Calculations on LiInC₂O₆ (R3̄, No. 148) with HSE06 (remark: without LO-TO splitting) yield an ω_max(Γ) of 1465 cm-1.
With r²SCAN, we obtain for K2HgO2 (I4/mmm) (remark: without LO-TO splitting) an ω_max(Γ) of 621 cm-1.
Calculations on huntite-type holmium aluminum borate with r²SCAN (remark: without LO-TO splitting) yield an ω_max(Γ) of 1348 cm-1.
With r²SCAN, we obtain for K2Pb2Si2O7 (P-3m1) (remark: without LO-TO splitting) an ω_max(Γ) of 1005 cm-1.
Calculations on ZnBaB₂O₅ (C2, No. 5) with r²SCAN (remark: without LO-TO splitting) yield an ω_max(Γ) of 1349 cm-1.
Calculations on Zr₃K₂OF₁₂ (R3̄m, No. 166) with r²SCAN (remark: without LO-TO splitting) yield an ω_max(Γ) of 667 cm-1.
With r2SCAN+rVV10, we obtain for zinc phosphorus trisulfide (Zn₂P₂S₆) (C2/m, No. 12) (remark: without LO-TO splitting) an ω_max(Γ) of 568 cm-1. When it is measured, the highest zone-centre phonon is 578 cm⁻¹ (at room temperature, by Raman spectroscopy, on a single crystal).
Calculations on Re₂WMg₂O₁₂ (P2₁/c, No. 14) with r²SCAN (remark: without LO-TO splitting) yield an ω_max(Γ) of 1043 cm-1.
With r²SCAN, we obtain for tungsten oxytribromide (WOBr₃) (P2₁/c, No. 14) (remark: without LO-TO splitting) an ω_max(Γ) of 542 cm-1.
Calculations on lithium chloride (LiCl) (F4̄3m, No. 216) with r2SCAN+rVV10 (remark: without LO-TO splitting) yield an ω_max(Γ) of 338 cm-1. As measured, LiCl (Fm-3m) has a highest zone-centre phonon of 201 cm⁻¹ (film, far-infrared transmission).
Calculations on NaZnP (P63/mmc) with r²SCAN (remark: without LO-TO splitting) yield an ω_max(Γ) of 345 cm-1.
With r2SCAN+rVV10, we obtain for BeKBO₃ (P2₁, No. 4) (remark: without LO-TO splitting) an ω_max(Γ) of 1335 cm-1.
Calculations on SrTl₂O₂ (R3̄m, No. 166) with r²SCAN (remark: without LO-TO splitting) yield an ω_max(Γ) of 425 cm-1.
With r2SCAN+rVV10, we obtain for α-molybdenum trioxide (Pnma, No. 62) (remark: without LO-TO splitting) an ω_max(Γ) of 1058 cm-1. Experiment gives it a highest zone-centre phonon of 996 cm⁻¹ (298 K, b_u Mo-O stretch, infrared).
Calculations on KTlTe2 (P-6m2) with r2SCAN+rVV10 (remark: without LO-TO splitting) yield an ω_max(Γ) of 177 cm-1.
With r2SCAN+rVV10, we obtain for strontium bromide iodide (SrIBr) (Pnma, No. 62) (remark: without LO-TO splitting) an ω_max(Γ) of 139 cm-1.
With r²SCAN, we obtain for Al₃Na₂KF₁₂ (C2, No. 5) (remark: without LO-TO splitting) an ω_max(Γ) of 711 cm-1.
Calculations on LiGeBO₄ (P6₃, No. 173) with r2SCAN+rVV10 (remark: without LO-TO splitting) yield an ω_max(Γ) of 1143 cm-1.
Calculations on TlSeCN (P4/nmm, No. 129) with r2SCAN+rVV10 (remark: without LO-TO splitting) yield an ω_max(Γ) of 2054 cm-1.
Calculations on Pr₂SiO₄CN₂ (P1̄, No. 2) with r2SCAN+rVV10 (remark: without LO-TO splitting) yield an ω_max(Γ) of 2056 cm-1.
Calculations on cubic rubidium calcium fluoride with r²SCAN (remark: without LO-TO splitting) yield an ω_max(Γ) of 416 cm-1.
With r²SCAN, we obtain for AgNbO3 (C2/m) (remark: without LO-TO splitting) an ω_max(Γ) of 848 cm-1.
Calculations on PbZrO3 (R3c) with r²SCAN (remark: without LO-TO splitting) yield an ω_max(Γ) of 786 cm-1.
With r²SCAN, we obtain for IrScPr₂O₆ (P2₁/c, No. 14) (remark: without LO-TO splitting) an ω_max(Γ) of 687 cm-1.